Calculated properties

NbTa2N3 (P63/mmc, hexagonal) by PET-MAD-S 1.6 (machine-learned potential) => elastic modulus C44 284.1 GPa, isotropic Poisson ratio (VRH) 0.189, vL (polycrystal) 6.713 km s⁻¹, polycrystalline transverse sound velocity 4.158 km s⁻¹, ΘD (elastic) 617.9 K
PtBaP2 (P2/m, monoclinic) by MACE-MPA-0 (machine-learned potential) => B0 74 GPa
CaLaNO (R3m) by SCAN+rVV10 => formation energy -2.4 eV per atom
anosovite-type Ta3N5 by DFT (PBEsol) => formation energy -1.1 eV per atom [lab value: formation enthalpy = -849.8 kJ/mol (powder, high-temperature oxide melt drop solution calorimetry)]
Cu2AgRh (Pmm2, orthorhombic) by HSE06 hybrid DFT => cell volume per atom 14 A^3/atom
SnCs2ClBr5 (I4mm, tetragonal) by HSE06 hybrid DFT (remark: without LO-TO splitting) => highest phonon wavenumber at q = 0 (without LO–TO splitting) 277 cm^-1
HgLaMg2P3 (P63/mmc, hexagonal) by BEEF-vdW => elastic modulus C44 17.57 GPa, isotropic Poisson ratio (VRH) 0.300, vL (polycrystal) 4.521 km s⁻¹, polycrystalline transverse sound velocity 2.417 km s⁻¹, ΘD (elastic) 276.6 K
ZrTi2Se6 (R-3), +4.5% biaxial strain in the (0001) plane by GFN1-xTB (tight binding) (remark: doubtful: it relaxed to a cell whose proportions differ from the given one's by over 8%) => DOS near EF (about ±0.2 eV) 2.013 states/eV per atom, E_strained − E_unstrained 25.98 meV per atom, mean in-plane stress σ∥ (positive = tensile) 3.957 GPa